HSE06 run on SnGe₄Se₄Te(11-20) surface [R3m, No. 160], 4.0 Å thick layer finished: calculated smallest direct gap = 1.499 eV
HISS run on Cu₂ZrS₃ [C2/m, No. 12] finished: calculated smallest direct gap = 1.976 eV, hole mass (harmonic mean over directions) = 0.780 m_e
HSEsol run on GaSiO₃(10-10) surface [P-31m, No. 162], 8.1 Å thick layer finished: calculated smallest direct gap = 4.496 eV
r2SCAN run on ThNF [R-3m] finished: calculated smallest direct gap = 2.582 eV; vs experiment: band gap 3.0 eV (approximate experimental value)
HSE06 run on Cd5S2Se3 [Imm2], (100) surface, 8.5 Å film finished: calculated smallest direct gap = 2.402 eV
HSE06 run on Ag₂SeO₄(001) surface [Fddd, No. 70], 9.4 Å thick layer finished: calculated smallest direct gap = 2.658 eV
HSEsol run on BaSeS [Cmcm, No. 63], 2D sheet, 2-layer slab finished: calculated smallest direct gap = 2.121 eV
N12-SX run on Cs₄KH₅(11-20) surface [R-3m, No. 166], 6.5 Å thick layer finished: calculated smallest direct gap = 2.518 eV
PBEsol run on Pb₄SnSe₅(100) surface [Immm, No. 71], 4.3 Å thick layer finished: calculated smallest direct gap = 1.446 eV
HSE06 run on AgSn₂As₃(010) surface [Cc, No. 9], 12.8 Å thick layer finished: calculated smallest direct gap = 0.392 eV
HSE06+D3(BJ) run on WMoS3Se [Cm], sheet, 2 layers finished: calculated smallest direct gap = 1.633 eV
MS1 run on CsBr₂(110) surface [I4/mmm, No. 139], 10.3 Å thick layer finished: calculated smallest direct gap = 2.687 eV
r2SCAN run on RaBiO₂I [Cmcm, No. 63] finished: calculated smallest direct gap = 3.395 eV
HISS run on BaCa₂P₂(10-11) surface [P-3m1, No. 164], 7.2 Å thick layer finished: calculated smallest direct gap = 2.501 eV
HSEsol run on AuCoS₂(11-20) surface [P6₃/mmc, No. 194], 6.6 Å thick layer finished: calculated smallest direct gap = 1.202 eV
HSE06+D3(BJ) run on Ti2TeSe6 [C2/m], sheet, 3 layers finished: calculated smallest direct gap = 0.639 eV
LDA run on Mg5S4Se [I4/mmm] finished: calculated smallest direct gap = 2.562 eV
optB86b-vdW run on Mg₂SeTe(110) surface [I-42d, No. 122], 17.5 Å thick layer finished: calculated smallest direct gap = 2.464 eV
LDA run on HfPt₂S₆ [R-3, No. 148], 2D sheet, 1 monolayer finished: calculated smallest direct gap = 1.464 eV
HISS+SOC run on Li₂SeI₆ [R-3, No. 148], 2D sheet, 3-layer slab finished: calculated smallest direct gap = 2.446 eV
PBEsol+D3 run on RbNaHg2Br6 [R-3], (11-20) surface, 3.6 Å film (remark: doubtful: the cells may differ in a second way, such as a distortion that only some of them made, so their differences needn't come from the stated change) finished: calculated smallest direct gap = 3.046 eV
rVV10 run on Bi₃SbGa₂Te₉ [Cm, No. 8], 2D sheet, 2-layer slab finished: calculated smallest direct gap = 0.427 eV
HISS run on YInO₃(100) surface [Pnma, No. 62], 8.7 Å thick layer finished: calculated smallest direct gap = 4.041 eV
HSE03 run on AuAlS2 [P2/c], (010) surface, 10.6 Å film finished: calculated smallest direct gap = 2.235 eV
r²SCAN+rVV10 run on Sn₂InSbTe₅ [P2₁, No. 4], 2D sheet, 2-layer slab finished: calculated smallest direct gap = 0.975 eV
PBEsol run on MgSnPAs(010) surface [Cc, No. 9], 8.5 Å thick layer finished: calculated smallest direct gap = 1.128 eV
r2SCAN run on SrNbNO₂(100) surface [I4cm, No. 108], 5.5 Å thick layer finished: calculated smallest direct gap = 2.652 eV; vs experiment: bulk SrNbNO2 (alloy, I4/mcm): band gap 1.9 eV (optical absorption edge)
HSE06+D3 run on WMoS₂Se₂ [C2/m, No. 12], 2D sheet, 3-layer slab finished: calculated smallest direct gap = 2.120 eV; vs experiment: WMoS2Se2 (alloy, P63/mmc): optical gap 1.74 eV (nanostructure, UV-Vis absorbance)
HSE06 run on B₄CO₄ [I-4, No. 82] finished: calculated smallest direct gap = 7.359 eV
r²SCAN-L run on NaPSe₃ [P-1, No. 2] finished: calculated smallest direct gap = 1.452 eV
PBEsol+D3(BJ) run on Mg₃BN₃(0001) surface [P6₃/m, No. 176], 4.5 Å thick layer finished: calculated smallest direct gap = 2.159 eV
WC run on KAuO₂(100) surface [Cmcm, No. 63], 4.3 Å thick layer finished: calculated smallest direct gap = 1.833 eV